According to DFT-r2SCAN, TaVIr10 in C2/m has an electronic density of states near the Fermi level (within about 0.4 eV) of 0.661 states/eV per atom, a highest Γ-point phonon frequency of the simulation cell of 229.4 cm^-1 and an energy of mixing ΔE_mix (reference states: VIr5 and TaIr5, both in space group Cmmm) of 7.446 meV atom⁻¹.
At the r2SCAN+SOC level, Ca2AgCd in P4/mmm shows a mean atomic volume of 26.4 A^3/atom.
At the DFT-HSE06 level, Rb2ZnGeTe4 in I-42m shows a lowest optical-branch frequency at the BZ center (negative for an imaginary mode) of 43.27 cm^-1.
At the DFT-PBEsol level, ScIn2S4 in Imma shows a ΔH_f of -1.02 eV atom⁻¹.
According to DFT (LDA), Ba3La in P-6m2 has a lowest optical-branch frequency at the BZ center (negative for an imaginary mode) of 25.42 cm^-1.
At the HSE12s level, MgAg2Cu in I4/mmm (+2.4% biaxial strain in the (110) plane, other dimensions held) shows a computed bandgap of 0.00 eV.
At the PET-OMat-S (machine-learned potential) level, CsRb2InBr2Cl2 in P2/m shows a Θ_D (elastic) of 130.5 K.
At the DFT-HSE06 level, Si3C in P-4m2 (-0.8% biaxial strain in the (001) plane) shows an electronic density of states near the Fermi level (within about 0.2 eV) of 0.088 states/eV per atom.
According to DFT-PBEsol, In2MnCuF6 in Fm-3m has an electronic density of states near the Fermi level (within about 0.2 eV) of 0.178 states/eV per atom, a DOS spin polarization near E_F of 100 % and a maximum spin magnetic moment on a single atom of 3.852 μ_B.
According to DFT (LDA), TiMnRhSn in F-43m has a G_VRH of 97.55 GPa, a Hill-averaged Young's modulus of 254.8 GPa, a stiffness matrix element C11 of 341.7 GPa, a stiffness matrix element C12 of 157.7 GPa, a stiffness matrix element C44 of 101.5 GPa and a Hill-averaged Poisson ratio of 0.306.
At the RPA@r2SCAN level, TaRuAl in I4mm shows a ΔH_f of -0.45 eV atom⁻¹.
At the DFT-PBEsol level, Ag6TeS6 in R-3m shows a B_0 of 71 GPa.
According to DFT-PBEsol, ScAuO in P4/nmm has a B_0 of 108 GPa.
At the DFT (LDA) level, MnRu2Bi in Fm-3m (on the lattice of MnRu2Sb) shows an electronic density of states near the Fermi level (within about 0.2 eV) of 0.698 states/eV per atom, a Fermi velocity averaged over the Fermi surface of 2.757 10⁵ m/s, a DOS spin polarization near E_F of 94.15 % and a maximum spin magnetic moment on a single atom of 3.269 μ_B.
At the RPA@r2SCAN level, AuCu in I41/amd shows a ΔH_f of -0.07 eV atom⁻¹. Measurements on AuCu (P4/mmm) find a formation enthalpy of -18 kJ/mol (320 K).
According to DFT-PBEsol, Mg2AuZn3 in R-3m has a mean atomic volume of 16.4 A^3/atom.
According to r2SCANh, CdHgZn2Se4 in P-42m (on the lattice of CdHgZn2S4) has a computed smallest direct gap of 1.713 eV.
According to DFT-HSE06, CrFeF6 in R-3 (remark: not the ground state) has a net magnetic moment μ of 1.00 μ_B/atom.
According to DFT-r2SCAN, Li3NbO4 in I4/mmm (at 6 GPa) has a lowest optical-branch frequency at the BZ center (negative for an imaginary mode) of -50.92 cm^-1, an average ε_∞ of 4.573 and a n_∞ (orientational average) of 2.139.
At the DFT-HSE06 level, Ba2Y2Ag2S2TeSe3 in Cm shows a computed bandgap of 1.68 eV.
According to DFT (LDA), Ag2AlBTeSe3 in P1 (remark: doubtful: it includes the strain energy of another functional's geometry) has an energy of mixing ΔE_mix (reference states: Ag2AlBSe4 and Ag2AlBTe4, both in space group I-4) of 8.629 meV atom⁻¹.
At the r2SCAN+SOC level, SrLiSi in P63/mmc shows a ΔH_f of -0.26 eV atom⁻¹.
According to vdW-DF3-opt2, CdZn2O3 in Imm2 (remark: doubtful: the gap is so narrow that the bands may be crossed or inverted) has a computed smallest direct gap of 0.077 eV.
According to DFT-PBEsol, NaTlSe3 in Cm has a mean atomic volume of 26.0 A^3/atom.
At the r2SCAN+D3(BJ)-ATM level, Cu2InGaS4 in I-42m shows a hole effective mass (harmonic mean over directions) of 0.366 m_0.
At the DFT-HSE06 level, ScInS2 in R-3m shows a mean atomic volume of 22.8 A^3/atom.
According to DFT-r2SCAN, Ba4SbI2Cl3 in Cm has a hole effective mass (harmonic mean over directions) of 0.731 m_0 and a highest Γ-point phonon frequency of the simulation cell of 151.2 cm^-1.
At the DFT-PBEsol level, GaAl3N3P in Amm2 shows a mean atomic volume of 12.8 A^3/atom.
According to DFT-r2SCAN, Ti3TaNi2 in Fmm2 has an electronic density of states near the Fermi level (within about 0.2 eV) of 1.038 states/eV per atom, a direction-averaged Drude plasma frequency of 2.688 eV and a ⟨ρλ⟩ (orientational average) of 14.98 10⁻¹⁶ Ω m².
At the DFT-PBEsol level, SrCu2SiAs in I4mm shows a mean atomic volume of 17.4 A^3/atom.
At the EAM (force field) level, Ta2AlCo5 in C222 (remark: without LO-TO splitting) shows a highest-frequency Γ mode without LO–TO splitting of 342 cm^-1.
At the DFT-r2SCAN level, Co3GeAl2 in P4/mmm shows a mean atomic volume of 11.5 A^3/atom.